Computed values

When monoclinic Co<sub>2</sub>P<sub>2</sub>O<sub>7</sub> (C2/m) is calculated with DFT (r2SCAN) (remark: without LO-TO splitting), the highest optical phonon frequency at Γ is 1152 cm^-1. We ran DFT (r2SCAN) on rhombohedral AgGePSe (R3m) (remark: without LO-TO splitting) and found that its highest optical phonon frequency at Γ is 369 cm^-1. When rhombohedral Sc<sub>2</sub>In<sub>2</sub>GaN<sub>5</sub> (R3m) is calculated with DFT (r2SCAN) (remark: without LO-TO splitting), the highest optical phonon frequency at Γ is 644 cm^-1. When tetragonal MnBeZn<sub>2</sub>O<sub>4</sub> (I-42m) (-2.4% uniaxial strain along [110], other dimensions held) is calculated with CAM-B3LYP (remark: without LO-TO splitting), the highest optical phonon frequency at Γ is 692 cm^-1. Measurements on unstrained RbBrF6 (R-3) find a highest zone-centre phonon of 564 cm⁻¹ (powder, Raman spectroscopy at room temperature). When rhombohedral RbBrF<sub>6</sub> (R-3m) (+3% biaxial strain in the (10-10) plane, other dimensions held) is calculated with WC (remark: without LO-TO splitting), the highest optical phonon frequency at Γ is 531 cm^-1. We ran MACE-MPA-0 (machine-learned potential) on trigonal ZrSiNbN<sub>3</sub> (P3m1) (remark: without LO-TO splitting) and found that its highest optical phonon frequency at Γ is 616 cm^-1. We ran MACE-MPA-0 (machine-learned potential) on CuSeO3 (P21/m) (remark: without LO-TO splitting) and found that its highest optical phonon frequency at Γ is 755 cm^-1. When monoclinic In<sub>3</sub>GaAsPSb<sub>2</sub> (Cm) is calculated with BEEF-vdW (remark: without LO-TO splitting), the highest optical phonon frequency at Γ is 308 cm^-1.